Computed values

PBE gives BaCuP(11-20) surface (No. 194) (6.1 Å thin film) a calculated Eg of 0.45 eV. optB86b-vdW predicts that an atomically thin sheet of InGaSSe (No. 160) (layer count 4) has a calculated Eg of 0.44 eV. PBE predicts that InP(110) surface (10.4 Å thin film) has a calculated Eg of 1.08 eV. As measured, bulk InP (sphalerite, F-43m) has a band gap of 1.35 eV (at Γ). r²SCAN gives the (11-20) surface of Sn2SSe (R-3m) (4.2 Å film) a calculated Eg of 1.51 eV. HSE06 predicts that tetragonal zircon BiVO4 (No. 141) has a calculated Eg of 3.82 eV. SCAN gives In2Al2P2SbAs (Pm) a calculated Eg of 0.60 eV. PBE predicts that a (110) thin film of CdSe (≈13 Å thick, Se → Te substitution at the outermost Se sites) has a calculated Eg of 0.89 eV. PBE predicts that PdNi (No. 166) has a calculated Eg of 0.00 eV. HSE06 gives the (10-10) surface of wurtzite MgO (P63mc) (14.3 Å film) a calculated Eg of 4.38 eV. As measured, bulk MgO (Fm-3m) has a band gap of 7.8 eV. HSE06@PBE gives an atomically thin sheet of BN (No. 187) (layer count 5) a calculated Eg of 5.70 eV. When BN (P-6m2) is measured, the optical gap is 6.15 eV (nanostructure, 1 layer, 4 K, deep-UV reflectance contrast). HSE06@PBE gives In2GaAlAs4(010) surface (No. 8) (8.3 Å thin film) a calculated Eg of 1.69 eV. PW91 predicts that NbIrSi(010) surface (No. 62) (7.6 Å thin film) has a calculated Eg of 0.00 eV. HSE06@PBE predicts that a (110) film of MgSiN2 (about 10 Å thick (on the ordered crystal's own axes)) has a calculated Eg of 3.95 eV. HSE06@PBE predicts that AlN(10-10) surface (8.1 Å thin film) has a calculated Eg of 3.75 eV. In experiments on bulk AlN (hexagonal, P63mc), the band gap is 6.28 eV (0 K). LDA (VWN) predicts that an atomically thin sheet of alpha-SnO (No. 129) (layer count 2) has a calculated Eg of 1.17 eV. In experiments on SnO (P4/nmm), the optical gap is 4.2 eV (nanostructure, 1 layer, electron energy-loss onset). PBEsol predicts that Ba4Sn2TiRuO12 (No. 139) has a calculated Eg of 0.00 eV.